Calculated properties

According to GGA-PBEsol, Zn3Cd3Mg2O8 [P3m1] (uniaxial [0001] strain of +1.2%) has a unit-cell parameter a of 3.339 Å, a unit-cell parameter c of 22.31 Å, a density ρ of 5.475 g/cm^3, an average nearest-neighbor distance ⟨d_NN⟩ of 2.007 Å, a shortest bond length from Zn to its first coordination sphere of 1.950 Å and a maximum distance from Zn to its first-shell neighbors of 2.021 Å. At the GGA-PBEsol level, corundum vanadium sesquioxide [R-3c] shows a unit-cell parameter a of 4.781 Å, a unit-cell parameter c of 14.24 Å, a density ρ of 5.296 g/cm^3, an average nearest-neighbor distance ⟨d_NN⟩ of 1.949 Å, a shortest bond length from V to its first coordination sphere of 1.949 Å and a maximum distance from V to its first-shell neighbors of 2.015 Å. As measured, it has a = 4.952, c = 14.005 Å (corundum, 298 K) and a density of 4.87 g/cm³ (293 K). According to GGA-PBE, ordered Mg0.2Zn0.8O [I-4m2] has a unit-cell parameter a of 3.278 Å, a unit-cell parameter c of 22.98 Å, a density ρ of 4.920 g/cm^3, an average nearest-neighbor distance ⟨d_NN⟩ of 1.999 Å, a shortest bond length from Zn to its first coordination sphere of 2.005 Å and a maximum distance from Zn to its first-shell neighbors of 2.009 Å. At the GGA-PBEsol level, layered MoLiO2 [R-3m] shows a unit-cell parameter a of 2.761 Å, a unit-cell parameter c of 16.04 Å, a density ρ of 6.349 g/cm^3 and an average nearest-neighbor distance ⟨d_NN⟩ of 2.065 Å. In the lab, it shows a = 2.866, c = 15.474 Å (neutron powder diffraction). At the GGA-PBEsol level, Al2Ni7Ge2 [P-6m2] (under biaxial strain of -1.5% in the (0001) plane) shows a unit-cell parameter a of 3.877 Å, a unit-cell parameter c of 9.874 Å, a density ρ of 7.883 g/cm^3, an average nearest-neighbor distance ⟨d_NN⟩ of 2.338 Å, a shortest bond length from Ni to its first coordination sphere of 2.238 Å and a maximum distance from Ni to its first-shell neighbors of 2.630 Å. According to GGA-PBEsol, Ta3Si3C5 [Cm] (+2% biaxial strain in the (001) plane) has a unit-cell parameter a of 4.626 Å, a b of 10.22 Å, a unit-cell parameter c of 5.459 Å, a density ρ of 9.607 g/cm^3, an average nearest-neighbor distance ⟨d_NN⟩ of 1.938 Å and a shortest bond length from Si to its first coordination sphere of 1.821 Å. According to GGA-PBEsol, orthorhombic magnesium silicon nitride [Pna21] has a unit-cell parameter a of 5.277 Å, a b of 6.470 Å, a unit-cell parameter c of 4.994 Å, a density ρ of 3.132 g/cm^3, an average nearest-neighbor distance ⟨d_NN⟩ of 1.827 Å and a shortest bond length from Si to its first coordination sphere of 1.738 Å. In the lab, MgSiN2 (Pna21) shows a = 5.282, b = 6.459, c = 4.986 Å (293 K, powder XRD, on the paper's own axes) and a density of 3.12 g/cm³ (X-ray density, X-ray powder diffraction). At the GGA-PBEsol level, Ru2WTa [Pmmm] (under an applied pressure of 20 GPa) shows a unit-cell parameter a of 2.815 Å, a b of 3.593 Å, a unit-cell parameter c of 5.603 Å, a density ρ of 16.61 g/cm^3, an average nearest-neighbor distance ⟨d_NN⟩ of 2.672 Å and a shortest bond length from Ta to its first coordination sphere of 2.691 Å.